DFT results

W3VCN [Imm2], (010) plane strained biaxially by +3% by DFT (PBEsol) (remark: without LO-TO splitting) → highest-frequency Γ mode without LO–TO splitting 691 cm-1
ordered AuAlSe1.5Te0.5 [C2], 4 GPa by DFT (r2SCAN) (remark: without LO-TO splitting) → highest-frequency Γ mode without LO–TO splitting 385 cm-1
Li2TlPO4 [I-42m], -0.5% [100] uniaxial strain by DFT (PBEsol) (remark: without LO-TO splitting) → highest-frequency Γ mode without LO–TO splitting 956 cm-1
La2OSeF2 [R-3m] by SevenNet-l3i5 (machine-learned potential) (remark: without LO-TO splitting) → highest-frequency Γ mode without LO–TO splitting 458 cm-1
ordered TiSSe0.5Te0.5 [P3m1] by r²SCAN+D3(BJ) (remark: without LO-TO splitting) → highest-frequency Γ mode without LO–TO splitting 373 cm-1
La2Ge2S3OCl2 [Pm] by DFT (PBEsol) (remark: without LO-TO splitting) → highest-frequency Γ mode without LO–TO splitting 429 cm-1
Ca2ZrSnN4 [P2/m] by MACE-MPA-0 (machine-learned potential) (remark: without LO-TO splitting) → highest-frequency Γ mode without LO–TO splitting 565 cm-1
ZrPtSSe3 [P3m1] by rVV10 (remark: without LO-TO splitting) → highest-frequency Γ mode without LO–TO splitting 293 cm-1
MnCo3 [R-3m], lattice fixed to that of RuCo3 by DFT (PBEsol) (remark: doubtful; without LO-TO splitting) → highest-frequency Γ mode without LO–TO splitting 216 cm-1
In4BAs4Sb [R3m] by PET-OMat-S (machine-learned potential) (remark: without LO-TO splitting) → highest-frequency Γ mode without LO–TO splitting 570 cm-1
hexagonal diamond Sn [P63/mmc], (0001) plane strained biaxially by -1.5%, remaining dimensions unchanged by WC (remark: without LO-TO splitting) → highest-frequency Γ mode without LO–TO splitting 200 cm-1 [measured: unstrained Sn (beta-Sn, body-centred tetragonal, I41/amd): highest zone-centre phonon 125.1 cm⁻¹ (300 K, Raman scattering)]
K2NaAg3Sb2 [R-3m] by PET-OMat-S+D3(BJ) (machine-learned potential) (remark: without LO-TO splitting) → highest-frequency Γ mode without LO–TO splitting 201 cm-1